DFT results

thallium cerium copper selenide Tl₂CeCu₂Se₄ (space group C2/m, No. 12)
functional: DFT-r2SCAN
calculated band-gap energy: 0.31 eV

Li3Ta4O12 (space group P1)
functional: DFT-HSE06
calculated band-gap energy: 1.66 eV

CuIn₃P₂S₂ (space group P4̄m2, No. 115)
functional: DFT-HSE06
calculated band-gap energy: 1.06 eV

calcium lanthanum gold fluoride Ca₂LaAuF₈ (space group I4/mmm, No. 139)
functional: DFT-HSE06
calculated band-gap energy: 3.76 eV

vanadium oxide V₈O (space group C2/m, No. 12)
functional: DFT-HSE06
calculated band-gap energy: 0.00 eV

calcio-olivine (Ca₂SiO₄)
functional: DD-RSH-CAM
calculated band-gap energy: 8.21 eV

LaGeH (space group Cmcm, No. 63)
functional: DFT-HSE06
calculated band-gap energy: 0.00 eV

magnesium mercury cadmium sulfide Mg₂HgCdS₄ (space group I4̄2m, No. 121)
functional: DFT-HSE06
calculated band-gap energy: 2.58 eV

KSbS2 (space group C2/c)
functional: HSE06+D3
calculated band-gap energy: 2.08 eV
experiment: band gap 1.67 eV (polycrystal, 300 K, database entry flagged as not calculated)

ZrTeS (space group P3̄m1, No. 164)
functional: DFT-HSE06
calculated band-gap energy: 0.00 eV

B1 BaS
functional: DFT-HSE06
calculated band-gap energy: 3.12 eV
experiment: band gap 3.81 eV (NaCl structure, 2 K, indirect, X-Gamma)

Li₂SnTeO₆ (space group Pnn2, No. 34)
functional: TASK
calculated band-gap energy: 3.85 eV
experiment: band gap 4.0 eV